Ni1 Pd1 Pt2 Si4 (Pm)
functional: PBEsol
a-axis length: 5.449 Å
unit-cell edge length b: 3.511 Å
length of lattice vector c: 5.900 Å
density: 9.821 g/cc
mean NN distance: 2.374 Å
conventional unit-cell parameter β: 90.24 deg

MgAgAs-type TiPtGe
functional: PET-OMAD-S (machine-learned potential)
remark: without LO-TO splitting
highest-frequency Γ mode without LO–TO splitting: 245 cm-1

C15 YRh2
functional: LDA
calculated energy gap: 0.0 eV

Al6 Cu2 Mo2 Ta1 (Cm), (001) plane strained biaxially by -1.6%
functional: PBE
a-axis length: 9.260 Å
unit-cell edge length b: 3.646 Å
length of lattice vector c: 9.883 Å
density: 6.753 g/cc
mean NN distance: 2.625 Å
minimum first-shell distance around Mo: 2.618 Å

cubic HfO2
functional: r2SCAN
stiffness matrix element C44: 75.14 GPa
νH: 0.305
polycrystalline longitudinal elastic wave velocity vl: 6.366 km s⁻¹
transverse elastic wave velocity in the polycrystal: 3.372 km s⁻¹
Debye temperature ΘD from the average sound velocity: 510.4 K
experiment: HfO2 (P21/c): Debye temperature = 484 K (polycrystal, from elastic constants, from sonic-resonance elastic moduli); HfO2 (phase not stated): Poisson's ratio = 0.25 (bulk value)

Cr1 N3 Nb1 Zr1 (P3m1)
functional: HSE06
calculated energy gap: 0.0 eV

TaZrTi2Si4 (Pmmm)
functional: WC
E_f: -0.5 eV atom⁻¹

Si2 Ti1 Zr1 (P2/m)
functional: optB86b-vdW
D(E) averaged from about 0.2 eV below to about 0.2 eV above EF: 0.516 states/eV per atom
mean Fermi velocity ⟨vF⟩: 3.859 10⁵ m/s

C4 Nb1 Si2 Ti1 (P3m1), (0001) plane strained biaxially by -0.8%
functional: PBEsol
a-axis length: 3.154 Å
length of lattice vector c: 10.89 Å
density: 4.338 g/cc
mean NN distance: 1.932 Å
minimum first-shell distance around Nb: 2.039 Å
d_max from Nb to its first coordination shell: 2.134 Å

Be3 Cd3 S5 Se1 (P3m1), +2% strain applied along the [0001] axis
functional: LDA
harmonic mean of the directional hole effective masses: 0.500 m_0

B6 N5 P1 (R32)
functional: rev-vdW-DF2
volume per atom: 10 Å3/atom

Nb1 O8 Sm2 V1 (I-4)
functional: PBEsol
magnetic moment: 0.8 Bohr magnetons per atom